Simulation summary

orthorhombic BaF2 (space group Pnma); G0W0 from r2SCAN; least direct gap by G0W0 from r2SCAN 10.93 eV; excess of the least direct gap over the band gap by G0W0 from r2SCAN 0.00 eV; vs expt.: BaF2 (fluorite, Fm-3m): smallest direct gap = 11.0 eV (single crystal, Γ15-Γ1 interband transition, above exciton peak, reflection spectra)
Co3PdF12 (space group P-1); r2SCAN+U; spin polarisation of a current along its best direction 0.0 %; largest altermagnetic splitting 0.00 eV; mean altermagnetic splitting 0.000 eV
yttrium fluoroselenide (space group No. 62); mBJ; theoretical band gap in mBJ 3.53 eV
PtPd6Rb7F21 (space group No. 148); r2SCAN meta-GGA; volume 16.0 Å³/atom
Cs3SbS3 (space group No. 161); GGA-PBE; formation energy -0.99 eV/atom
BeCs4As2 (space group No. 166); GGA-PBE; density 3.69 g/cm³; energy above competing phases -112 meV/atom; cohesive energy 2.19 eV/atom
NaGdS2 (space group R-3m); GGA-PBE; shear modulus 28 GPa; Young's modulus 68 GPa
KSc2F7 (space group Cmmm); r2SCAN meta-GGA; density 3.12 g/cm³; energy above competing phases -25 meV/atom; cohesive energy 5.57 eV/atom
perovskite RhCaO3; r2SCAN meta-GGA; volume 11.3 Å³/atom
Zn2SnS4 (space group I-42m); r2SCAN+rVV10; density 4.07 g/cm³; energy above competing phases 49 meV/atom; cohesive energy 3.46 eV/atom
V2OF5 (space group No. 1); r2SCAN+U; formation energy -3.04 eV/atom
BaOs2O6 (space group Amm2), element: Os; PBEsol+U+V; mean U by linear response 4.84 eV; mean V to the ligands by linear response 1.38 eV; d share of the valence-band top by PBEsol+U+V 31 %
VZrCsF7 (space group No. 63); r2SCAN+U; volume 15.7 Å³/atom
Tl3Pa (space group No. 221); r2SCAN meta-GGA; net magnetic moment 0.00 μB/atom
potassium hexafluoroprotactinate(V) (space group No. 146); r2SCAN meta-GGA; net magnetic moment 0.00 μB/atom
Sr2ScTaO6 (space group P21/c); HSE06 hybrid DFT; net magnetic moment 0.00 μB/atom
EuTiSbO6 (space group P312); r2SCAN meta-GGA; volume 12.9 Å³/atom
Al2SiO2N2 (space group Cmc21); HSE06 hybrid DFT; theoretical least direct gap 4.20 eV; vs expt.: Al2SiO2N2 (beta-sialon, P63/m): band gap = 5.0 eV (ceramic)
Lu2MnO2I4 (space group P-4m2), transition: Néel; r2SCAN+rVV10 fit to orders, Monte Carlo; Néel temperature by the fit to orders 141 K
BiCsSe2 (space group No. 15); r2SCAN+rVV10; formation energy -0.84 eV/atom
iridium disulfide (space group No. 12); r2SCAN meta-GGA; volume 18.8 Å³/atom; vs expt.: IrS2 (Pnma): volume = 16.54 Å³/atom (diffraction)
ScBa2LiO4 (space group No. 123); HSE06 hybrid DFT; theoretical band gap 3.17 eV
Mg3Nd (space group No. 194); GGA-PBE; bulk modulus 38 GPa
VMnLi2F6 (space group No. 13); r2SCAN+U; volume 11.2 Å³/atom
SnRbP (space group No. 186); HSEsol; theoretical least direct gap 1.30 eV; density 4.29 g/cm³; energy above competing phases -28 meV/atom
AlMgLiAs2 (space group No. 156); r2SCAN meta-GGA; density 3.35 g/cm³; cohesive energy 3.21 eV/atom
Ir4KO8 (space group No. 87); GGA-PBE; formation energy -0.84 eV/atom
FeCoBi2O6 (space group No. 8); r2SCAN+U; formation energy -1.40 eV/atom
MgSeO3 (space group R-3); r2SCAN+rVV10; net magnetic moment 0.00 μB/atom
orthorhombic yttrium nickelate; r2SCAN meta-GGA; largest atomic moment 1.32 μB; magnetisation 0.22 T; lead of parallel spins over the best other order 11 meV per magnetic atom; vs expt.: YNiO3 (monoclinic perovskite, P21/c): ordered moment = 0.7 μB (for Ni, Ni4+ site of charge-disproportionated structure)
Ta3MgH5 (space group No. 8), compare: mixture; RPBE; volume in RPBE 9.76 Å³ per atom; formation energy in RPBE -0.096 eV per atom
α-MnSe (space group Fm-3m), start: HSE06; DFT (HSE06); band gap of the HSE06 run from which G0W0 starts 2.32 eV